Calculated properties

At the PBEsol level, marcasite-type ruthenium diarsenide ([010] axis strained uniaxially by +1.5%) (remark: without LO-TO splitting) shows a highest zone-center phonon frequency of 299 cm-1.
At the PET-MAD-S 1.6 (machine-learned potential) level, Ge1 Si5 (space group P3m1) (under 1 GPa pressure) (remark: without LO-TO splitting) shows a highest zone-center phonon frequency of 509 cm-1.
According to PET-OMat-S (machine-learned potential), Mo1 Ni1 (space group P-6m2) (remark: without LO-TO splitting) has a highest zone-center phonon frequency of 246 cm-1.
At the PET-OMat-S (machine-learned potential) level, Cu1 Pd2 Sn1 (space group P3m1) (remark: without LO-TO splitting) shows a highest zone-center phonon frequency of 215 cm-1.
According to PBEsol, Ge1 Hf1 O6 Sr2 (space group Fm-3m) (remark: without LO-TO splitting) has a highest zone-center phonon frequency of 839 cm-1.
According to PET-OMat-S (machine-learned potential), AlN (aluminum nitride) ((11-20) biaxial strain, ε = +2.4%) (remark: without LO-TO splitting) has a highest zone-center phonon frequency of 678 cm-1. In the lab, AlN (F-43m) shows a highest zone-centre phonon of 646 cm⁻¹ (film, infrared spectroscopic ellipsometry).
According to PBEsol, an atomically thin sheet of PtS2 (platinum disulfide) (remark: without LO-TO splitting) has a highest zone-center phonon frequency of 336 cm-1.
According to PET-OMAD-S (machine-learned potential), 2H-germanium (remark: without LO-TO splitting) has a highest zone-center phonon frequency of 285 cm-1. In the lab, it shows a highest zone-centre phonon of 299 cm⁻¹ (4-layer polytype, powder, Raman).
According to PET-OMat-S+D3(BJ) (machine-learned potential), SrMgSe2 (space group R-3m) (+1.5% biaxial strain in the (0001) plane) (remark: without LO-TO splitting) has a highest zone-center phonon frequency of 252 cm-1.
According to PBE, hexagonal barium titanate ([1-100] axis strained uniaxially by +2%) (remark: without LO-TO splitting) has a highest zone-center phonon frequency of 730 cm-1. Experimentally, unstrained BaTiO3 (P4mm) has a highest zone-centre phonon of 519 cm⁻¹ (polycrystal, Raman).
At the MACE-MPA-0+D3(BJ) (machine-learned potential) level, CdMgSSe (space group R3m) (remark: without LO-TO splitting) shows a highest zone-center phonon frequency of 331 cm-1.
According to PET-OMat-S (machine-learned potential), Ge3 N8 Sn3 (space group R3) (remark: without LO-TO splitting) has a highest zone-center phonon frequency of 780 cm-1.